Calculated properties

When Al5Sb3Se3 (space group Pmm2, #25) is calculated with PET-MAD-S 1.6 (machine-learned potential), the mean atomic volume is 28.4 Å³ per atom. We ran rev-vdW-DF2 on AgTi (space group P4/mmm, #123) and found that its mean atomic volume is 16.8 Å³ per atom. Experimentally, it has a volume of 17.17 Å³/atom (diffraction). When α-CdSO4 (space group Pmn2_1, #31) (at a pressure of 2 GPa) is calculated with PBEsol, the mean atomic volume is 11.9 Å³ per atom. When CdSO4 (Pmn21) at ambient pressure is measured, the volume is 12.12 Å³/atom (diffraction). We ran LDA on 2H-NbS2 (space group P63/mmc) (+1.2% biaxial strain in the (0001) plane) and found that its mean atomic volume is 17.9 Å³ per atom. We ran PET-OMAD-S+D3(BJ) (machine-learned potential) on MoSTe (space group R3m, #160) (under biaxial strain of -1% in the (0001) plane) and found that its mean atomic volume is 18.7 Å³ per atom. When InFe2Ta (space group Fm-3m, #225) is calculated with HSE06, the mean atomic volume is 13.9 Å³ per atom. We ran PBEsol on GaInSb2 (space group R3m, #160) and found that its mean atomic volume is 31.6 Å³ per atom. We ran HSE06 on Nb2TaC2 (space group C2/m, #12) and found that its mean atomic volume is 12.7 Å³ per atom. When Rh5W3 (space group Amm2, #38) (at a pressure of 6 GPa) is calculated with HSE06, the mean atomic volume is 13.9 Å³ per atom. When RuBa2H6 (space group Fm-3m, #225) is calculated with optB88-vdW, the mean atomic volume is 14.4 Å³ per atom. We ran r2SCAN+SOC on RuTaN2 (space group P321, #150) and found that its mean atomic volume is 11.1 Å³ per atom. When RhNaRb2I4Br2 (space group C2/m, #12) is calculated with PBEsol, the mean atomic volume is 37.3 Å³ per atom. We ran MS-B86bl on PtRu (space group P-3m1, #164) and found that its mean atomic volume is 14.3 Å³ per atom. When AlNiGe (space group F-43m, #216) is calculated with PBEsol, the mean atomic volume is 14.5 Å³ per atom. We ran MACE-MPA-0 (machine-learned potential) on CdAg2GeSe2S2 (space group P1, #1) and found that its mean atomic volume is 25.6 Å³ per atom. When orthorhombic ZnSiN2 (space group Pna2_1, #33) (under biaxial strain of -1% in the (001) plane) is calculated with r2SCAN, the mean atomic volume is 10.1 Å³ per atom. We ran r2SCAN on NbTiC2 (space group R3m, #160) and found that its mean atomic volume is 10.9 Å³ per atom. When Ag3K3P2 (space group R-3m, #166) is calculated with PBEsol+D3(BJ), the mean atomic volume is 23.9 Å³ per atom. When Al3InP4 (space group P3m1, #156) is calculated with AM05, the mean atomic volume is 21.7 Å³ per atom. When LiYS2 (space group I41/amd) (+1.6% biaxial strain in the (001) plane) is calculated with PBEsol, the mean atomic volume is 20.3 Å³ per atom. We ran r2SCAN on BeCuAgGeSe4 (space group I-4) and found that its mean atomic volume is 21.7 Å³ per atom. When MgZn2O3 (space group I-4m2) (+2% biaxial strain in the (001) plane) is calculated with MS1, the mean atomic volume is 12.1 Å³ per atom. We ran r2SCAN+SOC on rock-salt TaC (space group Fm-3m) (+3% uniaxial strain along [110]) and found that its mean atomic volume is 11.3 Å³ per atom. As measured, unstrained TaC (Fm-3m) has a volume of 11.04 Å³/atom (diffraction). We ran HSE06 on WTi5 (space group R32) and found that its mean atomic volume is 16.9 Å³ per atom.